Benchmark for EuNiGe3 (I4mm)

### Lattice constant a
| source | value | notes |
|---|---|---|
| DFT-PBEsol | 4.286 Å | calculated |
| expt. | 4.338 Å | powder X-ray diffraction |
| expt. | 4.339 Å | BaNiSn3 type, polycrystal |
| expt. | 4.337 Å | BaNiSn3-type tetragonal, 300 K, powder XRD |

### Lattice constant c
| source | value | notes |
|---|---|---|
| DFT-PBEsol | 9.711 Å | calculated |
| expt. | 9.887 Å | BaNiSn3 type, polycrystal |
| expt. | 9.88 Å | BaNiSn3-type tetragonal, 300 K, powder XRD |
| expt. | 9.895 Å | powder X-ray diffraction |
| expt. | 9.891 Å | BaNiSn3 type |